compound & symmetry & case & method & mean atomic volume [Å3/atom] & experiment \\
\hline
GeSn & I$\bar{4}$m2, tetragonal & - & PET-OMAD-S (machine-learned potential) & 22.5 & - \\
Ni3Cu3Sn2 & Pm & -2% uniaxial strain along [100] & PET-MAD-S 1.6 (machine-learned potential) & 13.1 & - \\
Si2GeO6 & C2 & - & CHGNet 0.3.0 (machine-learned potential) & 13.8 & - \\
NaS & P6$_3$/mmc, hexagonal & - & WC & 27.5 & NaS (R-3m): volume 26.23 Å³/atom (diffraction) \\
CrMo$_7$N$_8$ & Cm, monoclinic & -0.5% equibiaxial strain in (001) & DFT (PBE) & 9.8 & - \\
GaB2N2Sb & P3m1 & - & PET-OMat-S (machine-learned potential) & 12.0 & - \\
Cd$_2$Mg$_2$SeTe$_3$ & C2, monoclinic & -0.5% equibiaxial strain in (001) & PET-MAD-S 1.6 (machine-learned potential) & 32.4 & - \\
GeNiPt$_7$Si$_7$ & Pm, monoclinic & - & PET-OMat-S (machine-learned potential) & 15.1 & - \\
CdPb$_3$Se$_4$ & R$\bar{3}$m, rhombohedral & - & GFN1-xTB (tight binding) & 25.7 & - \\
HfVO4 & P4/mmm & - & PET-OMat-S (machine-learned potential) & 10.1 & - \\
W3Mo4 & R3m & - & EAM (force field) & 15.8 & - \\
NbS$_2$Te$_2$Zr & P$\bar{6}$m2, hexagonal & - & rVV10 & 24.3 & - \\
SeTeW & P$\bar{3}$m1, trigonal & - & r2SCAN+rVV10 & 23.2 & - \\
Cu$_2$Sc & I4/mmm, tetragonal & - & DFT (PBE) & 15.2 & - \\
CdMgO$_4$Zn$_2$ & P3m1, trigonal & - & DFT-LDA & 12.4 & - \\
Hg$_3$PbSe$_2$Te$_2$ & Cm, monoclinic & - & DFT (PBEsol) & 33.1 & - \\
C$_4$MoTi$_2$Zr & C2/m, monoclinic & -1.5% equibiaxial strain in (001) & DFT-LDA & 10.2 & - \\
Nb$_2$O$_5$ & Pmmn, orthorhombic & uniaxial strain ∥ [001]: +1% & CHGNet 0.3.0 (machine-learned potential) & 14.7 & unstrained Nb2O5 (C2/c): volume 11.91 Å³/atom (diffraction) \\
AlAs$_5$Ga$_7$P$_3$ & Pm, monoclinic & +2% equibiaxial strain in (001) & DFT (PBEsol) & 22.4 & - \\
NaAgO & I4/mmm & - & MACE-MPA-0 (machine-learned potential) & 18.3 & volume 17.43 Å³/atom (diffraction) \\
PtNiTe2 & R3m & +0.5% biaxial strain in the (0001) plane & DFT-LDA & 20.5 & - \\
Co$_2$Ge$_6$Ni & P$\bar{3}$m1, trigonal & at a pressure of 6 GPa & MACE-MPA-0 (machine-learned potential) & 14.7 & - \\
InAlN2 & P3m1 & - & DFT (PBEsol) & 12.9 & - \\
AlMo$_6$Pt & P$\bar{4}$m2, tetragonal & uniaxial strain ∥ [100]: +1.5% & DFT (PBEsol) & 15.2 & - \\